First-principles data

We ran PBE+U on CoNi$_{3}$O$_{4}$ (space group P2/m) (+1.5% uniaxial strain parallel to [100]) and found that its net magnetization is 0.1 μ_B/atom.
We ran PET-OMAD-S (machine-learned potential) on InGaAlP3 (space group Imm2) and found that its G$_{H}$ is 36.39 GPa, its Young's modulus (Voigt–Reuss–Hill average) is 93.89 GPa, its Poisson's ratio (Voigt–Reuss–Hill average) is 0.290, its Vickers hardness predicted by an empirical model is 5.495 GPa, its longitudinal sound velocity v$_{l}$ (polycrystalline) is 5.655 km/s and its polycrystalline shear wave velocity is 3.075 km/s.
We ran MS2 on lanthanum tantalate (LaTaO$_{4}$) (space group P-4m2) and found that its hole effective mass (harmonic mean over directions) is 8.728 m_0.
When NiNb2O6 (space group P-1) (on the lattice of NiV2O6) is calculated with DFT (PBEsol), the largest atomic spin magnetic moment is 1.404 μB.
When ordered Mg$_{0.4}$Zn$_{0.6}$Te (space group Imm2) is calculated with DFT (PBEsol), the unit-cell edge length a is 4.369 Å, the b-axis length is 21.92 Å, the c-axis lattice parameter is 6.249 Å, the crystallographic density D$_{x}$ is 4.898 g/cm3 and the mean nearest-neighbor separation is 2.658 Å.
We ran DFT (PBEsol) on zinc-blende gallium nitride (space group F-43m) and found that its bulk modulus K is 187 GPa. In the lab, GaN (hexagonal, P63mc) shows a bulk modulus of 188 GPa.
We ran DFT (PBEsol) on Pb$_{3}$Zr$_{2}$O$_{7}$ (space group I4/mmm) (pressure: 12 GPa) and found that its effective mass of electrons is 0.39 m_0.
When ZrMnSn2 (space group Pmm2) (spins ferromagnetic) is calculated with DFT (PBE), the volume is 22 Å³ per atom.
We ran GFN1-xTB (tight binding) on ordered In$_{0.25}$Ga$_{0.75}$P$_{0.75}$As$_{0.25}$ (space group P3m1) and found that its volume is 23 Å³ per atom.
When Li$_{2}$AgIn (space group F-43m) is calculated with RPBE+SOC, the volume is 19 Å³ per atom. When it is measured, the volume is 17.74 Å³/atom (diffraction).
When WMo$_{2}$S$_{6}$ (space group P3m1) (+1% uniaxial strain parallel to [11-20]) is calculated with GFN1-xTB (tight binding) (remark: doubtful: it relaxed to a cell whose proportions differ from the given one's by over 8%), the hole effective mass (harmonic mean over directions) is 0.756 m_0, the strain energy per atom is 0.838 meV per atom and the uniaxial stress (tension positive) is 1.518 GPa.
When InAlO3 (space group Cm) (on the lattice of GaAlO3) is calculated with DFT (PBEsol), the mean nearest-neighbor separation is 1.846 Å and the mean first-shell distance at the In site is 2.054 Å.